r2SCAN+rVV10 gives La3 Sn2 Zn1 in Pnma (remark: the magnetic order is undecided) a maximum local magnetic moment of 0.16 μ_B, a saturation magnetisation μ_0M_s of 0.07 T, a Fermi-level spin polarization magnitude of 65 % and a lowest energy among non-FM spin configurations, referenced to FM of 3 meV per magnetic atom.

r2SCANh gives Cl2 Cu2 O4 Sr3 in I4/mmm a maximum local magnetic moment of 0.61 μ_B and a saturation magnetisation μ_0M_s of 0.00 T.

DFT (r2SCAN) predicts that Al6 Cr1 in Cmcm has a maximum local magnetic moment of 1.67 μ_B, a saturation magnetisation μ_0M_s of 0.00 T, a Fermi-level spin polarization magnitude of 0.00 % and a lowest energy among non-FM spin configurations, referenced to FM of -9 meV per magnetic atom.

DFT (r2SCAN) predicts that Cu1 Mn1 S2 Tl1 in I-4m2 has a maximum local magnetic moment of 3.92 μ_B, a saturation magnetisation μ_0M_s of 0.00 T and a lowest energy among non-FM spin configurations, referenced to FM of -177 meV per magnetic atom.

r2SCAN+rVV10 predicts that Ag2 Cl6 Cr1 in P-1 (remark: the magnetic order is undecided) has a maximum local magnetic moment of 2.66 μ_B and a saturation magnetisation μ_0M_s of 0.00 T.

DFT (r2SCAN) gives Sr2FePdO6 in R-3 a maximum local magnetic moment of 3.00 μ_B, a saturation magnetisation μ_0M_s of 0.00 T, a Fermi-level spin polarization magnitude of 0.00 % and a lowest energy among non-FM spin configurations, referenced to FM of -18 meV per magnetic atom.

r2SCAN+U gives α-Gd2Mo3O12 (remark: the magnetic order is undecided) a maximum local magnetic moment of 6.88 μ_B, a saturation magnetisation μ_0M_s of 0.70 T and a lowest energy among non-FM spin configurations, referenced to FM of 0.0 meV per magnetic atom.

r2SCAN+rVV10 predicts that S2 Sc3 in R-3m has a maximum local magnetic moment of 0.23 μ_B, a saturation magnetisation μ_0M_s of 0.12 T, a Fermi-level spin polarization magnitude of 37 % and a lowest energy among non-FM spin configurations, referenced to FM of 5 meV per magnetic atom.

r2SCAN+U gives CoRh2O4 in Fd-3m a maximum local magnetic moment of 2.48 μ_B, a saturation magnetisation μ_0M_s of 0.00 T and a lowest energy among non-FM spin configurations, referenced to FM of -6 meV per magnetic atom. In the lab, CoRh2O4 (Fd-3m) shows an ordered moment of 3.11 μB (cubic spinel, for Co, 4 K, neutron powder diffraction).

DFT (r2SCAN) predicts that Ni1 V2 in P4_2/mnm (remark: the magnetic order is undecided) has a maximum local magnetic moment of 0.30 μ_B, a saturation magnetisation μ_0M_s of 0.11 T and a Fermi-level spin polarization magnitude of 2 %.

r2SCAN+rVV10 gives Al4V2O9 in P-3c1 a maximum local magnetic moment of 1.51 μ_B, a saturation magnetisation μ_0M_s of 0.17 T and a lowest energy among non-FM spin configurations, referenced to FM of -3 meV per magnetic atom.

r2SCAN+U predicts that Gd2 Mo1 O6 in C2/c (remark: the magnetic order is undecided) has a maximum local magnetic moment of 6.84 μ_B, a saturation magnetisation μ_0M_s of 0.00 T and a lowest energy among non-FM spin configurations, referenced to FM of -2 meV per magnetic atom.

DFT (r2SCAN) gives Sc2HfN in P63/mmc a maximum local magnetic moment of 0.12 μ_B, a saturation magnetisation μ_0M_s of 0.00 T, a Fermi-level spin polarization magnitude of 0.00 % and a lowest energy among non-FM spin configurations, referenced to FM of -15 meV per magnetic atom.

DFT (r2SCAN) predicts that Cu2 Ni7 in P-31m has a maximum local magnetic moment of 0.74 μ_B, a saturation magnetisation μ_0M_s of 0.55 T, a Fermi-level spin polarization magnitude of 72 % and a lowest energy among non-FM spin configurations, referenced to FM of 15 meV per magnetic atom.

r2SCAN+U predicts that Gd2 Mo4 O15 in P-1 (remark: the magnetic order is undecided) has a maximum local magnetic moment of 6.88 μ_B, a saturation magnetisation μ_0M_s of 0.00 T and a lowest energy among non-FM spin configurations, referenced to FM of 0.0 meV per magnetic atom.

DFT (r2SCAN) predicts that Y2CrSbO7 in Imma (remark: the magnetic order is undecided) has a maximum local magnetic moment of 2.46 μ_B, a saturation magnetisation μ_0M_s of 0.26 T and a lowest energy among non-FM spin configurations, referenced to FM of 0.0 meV per magnetic atom. Measurements on Y2CrSbO7 (pyrochlore, Cr/Sb disordered, Fd-3m) find a saturation moment per atom of 0.2355 μB (powder, in a saturating field, SQUID magnetometry).

DFT (r2SCAN) predicts that SrCrTeO6 in P312 has a maximum local magnetic moment of 1.63 μ_B and a saturation magnetisation μ_0M_s of 0.00 T.

r2SCAN+rVV10 gives Ca1 La2 Sb2 in I4/mmm a maximum local magnetic moment of 0.07 μ_B, a saturation magnetisation μ_0M_s of 0.00 T, a Fermi-level spin polarization magnitude of 0.00 % and a lowest energy among non-FM spin configurations, referenced to FM of -11 meV per magnetic atom.

DFT (r2SCAN) gives Ca3 Co1 N3 in P6_3/m (remark: the magnetic order is undecided) a maximum local magnetic moment of 2.22 μ_B and a saturation magnetisation μ_0M_s of 0.00 T.

r2SCAN+rVV10 gives Y10In3Bi3 in P-62m (remark: the magnetic order is undecided) a maximum local magnetic moment of 0.10 μ_B, a saturation magnetisation μ_0M_s of 0.03 T, a Fermi-level spin polarization magnitude of 11 % and a lowest energy among non-FM spin configurations, referenced to FM of 0.0 meV per magnetic atom.

DFT (r2SCAN) predicts that Co1 Ga3 Nb2 in P6_3/mmc has a maximum local magnetic moment of 1.26 μ_B, a saturation magnetisation μ_0M_s of 0.00 T, a Fermi-level spin polarization magnitude of 0.00 % and a lowest energy among non-FM spin configurations, referenced to FM of -18 meV per magnetic atom.

r2SCAN+U predicts that Cu3 Ge5 K2 O14 in P-1 has a maximum local magnetic moment of 0.71 μ_B, a saturation magnetisation μ_0M_s of 0.00 T and a lowest energy among non-FM spin configurations, referenced to FM of -2 meV per magnetic atom.

DFT (r2SCAN) gives La5 Si3 in I4/mcm a maximum local magnetic moment of 0.36 μ_B, a saturation magnetisation μ_0M_s of 0.05 T, a Fermi-level spin polarization magnitude of 43 % and a lowest energy among non-FM spin configurations, referenced to FM of 40 meV per magnetic atom.

DFT (r2SCAN) predicts that Ag1 Mn2 Zn9 in P4/mmm has a maximum local magnetic moment of 3.58 μ_B, a saturation magnetisation μ_0M_s of 0.00 T and a Fermi-level spin polarization magnitude of 0.00 %.

DFT (r2SCAN) predicts that manganocolumbite (MnNb2O6) has a maximum local magnetic moment of 4.11 μ_B, a saturation magnetisation μ_0M_s of 0.00 T and a lowest energy among non-FM spin configurations, referenced to FM of -3 meV per magnetic atom.

r2SCAN+U gives SrLaFeSnO6 in Pc a maximum local magnetic moment of 4.01 μ_B, a saturation magnetisation μ_0M_s of 0.00 T and a lowest energy among non-FM spin configurations, referenced to FM of -25 meV per magnetic atom.

DFT (r2SCAN) predicts that Ca3 Li1 O6 Ru1 in R-3c has a maximum local magnetic moment of 1.54 μ_B, a saturation magnetisation μ_0M_s of 0.00 T and a lowest energy among non-FM spin configurations, referenced to FM of -38 meV per magnetic atom.

r2SCAN+U+rVV10 predicts that Co1 Cu2 O6 Te1 in I2_12_12_1 has a maximum local magnetic moment of 2.58 μ_B, a saturation magnetisation μ_0M_s of 0.00 T and a lowest energy among non-FM spin configurations, referenced to FM of -9 meV per magnetic atom.